crystal	space group	system	method	remark	result	expt.
In2AlGa3Se6	Cm	-	PET-OMAD-S+D3(BJ) (machine-learned potential)	-	V/N 24.2 Å3/atom	-
ZrAuGa	#187	-	HISS	-	theoretical energy band gap 0.00 eV	-
trirutile MgTa2O6	-	-	HISS	-	theoretical largest eigenvalue gap in the neighborhood of the Fermi level 5.287 eV; theoretical HOMO-LUMO energy gap ΔEHL 5.287 eV	band gap 4.28 eV (absorption edge in optical transmission)
ordered Cs0.5K0.5VN2	#119	-	DFT (PBEsol)	-	theoretical energy band gap 0.57 eV	-
TaMo3C4	#221	-	MS-B86bl	-	DOS near EF (about ±0.4 eV) 0.536 states/eV per atom	-
La2YPt2	P4/mbm	neutral Y-on-Pt antisite, 30-atom cell, from the pure elements	WC	doubtful: it includes the strain energy of another functional's geometry	formation energy 3.37 eV	-
YRhPtSi2	#119	neutral Rh-on-Pt antisite (Rh_Pt), 25 atoms per supercell	r2SCAN meta-GGA	-	average nearest-neighbor outward relaxation at the defect site -0.051 angstrom; maximum host-atom displacement Δr_max 0.051 angstrom	-
Ta3Cu2	#139	-	DFT (PBEsol)	-	bulk modulus B0 198 GPa	-
BaScO3	#221	-	r2SCAN meta-GGA	-	DOS near EF (about ±0.4 eV) 1.009 states/eV per atom	-
ordered AgAl0.5Ga0.5S0.5Se1.5	#1	-	BEEF-vdW	-	lowest photon energy hν with α ≥ 10 μm⁻¹ 2.455 eV; optical reflectance for 589 nm light 26.02 %; refractive index n (λ = 589 nm) 3.065; extinction coefficient at 589 nm 0.220; refractive index n (λ = 193 nm) 2.104; extinction coefficient at 193 nm 1.959	-
BaSr2O3	#71	Ca substituting for Ba (Ca_Ba), 20% Ca-doped	GW (G₀W₀@r2SCAN)	-	theoretical largest eigenvalue gap in the neighborhood of the Fermi level 4.336 eV; theoretical HOMO-LUMO energy gap ΔEHL 4.336 eV	-
Ga2AlP2As	#25	-	AM05	-	theoretical largest eigenvalue gap in the neighborhood of the Fermi level 1.305 eV; theoretical HOMO-LUMO energy gap ΔEHL 1.305 eV	-
Nb2WRuO8	#65	(010) facet, t_film = 6.9 Å	vdW-DF3-opt2	-	vacuum work function 5.15 eV	-
ZrVO4	P2/c	-	PBE0	doubtful	theoretical largest eigenvalue gap in the neighborhood of the Fermi level 3.150 eV	-
Hf2PtSe3Te3	-	neutral vacant Hf site (Vac_Hf) (next to 3 Se and 3 Te) in a sheet, pure-element reservoirs, 27-atom supercell	HSE06 hybrid DFT	doubtful: it includes the strain energy of another functional's geometry	formation energy 6.47 eV	-
WCo5	#189	(10-10) facet, t_film = 11.3 Å	r2SCAN meta-GGA	doubtful	surface formation energy 2.69 J/m2	-
LaRuNAs	#129	-	r2SCAN meta-GGA	-	V/N 17.3 Å3/atom	-
Hf2ZrC2N	P3m1	-	DFT-LDA	-	theoretical energy band gap 0.00 eV	-
Ca2Pt3AlGe4	#115	neutral H in an interstitial position (H_i), 30 atoms per supercell	HSE06 hybrid DFT	-	DOS near EF (about ±0.4 eV) 0.296 states/eV per atom	-
CoNi4	#166	(10-11) facet, t_film = 8.5 Å	DFT (PBEsol)	-	DOS near EF (about ±0.2 eV) 1.417 states/eV per atom; degree of spin polarisation around EF -76.18 %; largest local spin magnetic moment μ_spin 1.820 μ_B	-
Ni2Cu7	#189	-	MS-PBEl	-	DOS near EF (about ±0.4 eV) 0.667 states/eV per atom	-
CaMgY2O8	#8	-	DFT (PBEsol)	-	V/N 12.6 Å3/atom	-
In2AlAs3	#20	-	r2SCAN meta-GGA	-	CBM effective mass 0.06 m0	-
Ca3SeC3	P-6m2	(11-20) surface, 10.1 Å film	sX-LDA	-	theoretical lowest direct bandgap 0.677 eV	-